Computed values

1. Ag<sub>2</sub>PbI<sub>4</sub> (I422): r2SCAN V/N 34.9 Å³ per atom
2. Ca<sub>3</sub>SiO (P6<sub>3</sub>/mmc): HSE06 V/N 21.2 Å³ per atom; vs experiment: Ca3SiO (Pnma): volume = 20.98 Å³/atom (diffraction)
3. Na2BaHg3As3 (P-62m): r2SCAN V/N 28.1 Å³ per atom
4. HgAs<sub>2</sub>O<sub>6</sub> (P6<sub>3</sub>/mcm): r2SCAN+rVV10 V/N 11.4 Å³ per atom; vs experiment: HgAs2O6 (P-31m): volume = 11.28 Å³/atom (293 K, diffraction)